We ran HSE06 hybrid DFT on WLaN₃ (space group R3c) and found that its calculated least direct gap is 2.27 eV. In experiments on it, the smallest direct gap is 2.2 eV (powder).
We ran HSE06 hybrid DFT on AlZnAsS (space group R3m) and found that its calculated least direct gap is 2.27 eV.
We ran r2SCAN meta-GGA on In₂Sc₄O₉ (space group P-3c1) and found that its calculated least direct gap is 4.44 eV.
We ran HSE06 hybrid DFT on Lu2MoO6 (space group C2/c) and found that its calculated least direct gap is 3.19 eV and its calculated band gap with spin-orbit coupling is 3.18 eV.
When LuBi3O6 (space group R-3) is calculated with HSE06 hybrid DFT, the calculated least direct gap is 3.58 eV and the calculated band gap with spin-orbit coupling is 3.17 eV.
We ran HSE06 hybrid DFT on SnHf₃O₈ (space group P1) and found that its calculated least direct gap is 5.37 eV and its calculated band gap with spin-orbit coupling is 5.35 eV.
When calcite (CaCO₃) is calculated with HSE06 hybrid DFT, the calculated least direct gap is 7.33 eV.
When ordered ZnSe₀.₇₅S₀.₂₅ (space group P-43m) is calculated with HSE06 hybrid DFT, the calculated least direct gap is 2.59 eV and the calculated band gap with spin-orbit coupling is 2.47 eV.
When SrAl2Sb2O7 (space group R32) is calculated with r2SCAN meta-GGA, the calculated least direct gap is 3.97 eV.
We ran HSE06 hybrid DFT on ordered ZnTe₀.₅Se₀.₅ (space group R3m) and found that its calculated least direct gap is 1.55 eV and its calculated band gap with spin-orbit coupling is 1.26 eV. Measurements on ZnTe0.5Se0.5 (alloy, F-43m) find a band gap of 2.12 eV.
We ran HSE06 hybrid DFT on La₂C₃N₆ (space group C2/m) and found that its calculated least direct gap is 3.83 eV.
When Mg₂BaO₃ (space group P-3m1) is calculated with r2SCAN meta-GGA, the calculated least direct gap is 2.20 eV.